DFT results

Pd2Si [P-62m], +2.4% uniaxial strain along [1-100]
functional: LAK
V/N: 14.9 Å³ per atom
expt.: unstrained Pd2Si (P-62m): volume = 13.94 Å³/atom (diffraction)

Ca$_{2}$TiSnO$_{6}$ [P4/mmm]
functional: rigid-ion Morse (force field)
V/N: 12.2 Å³ per atom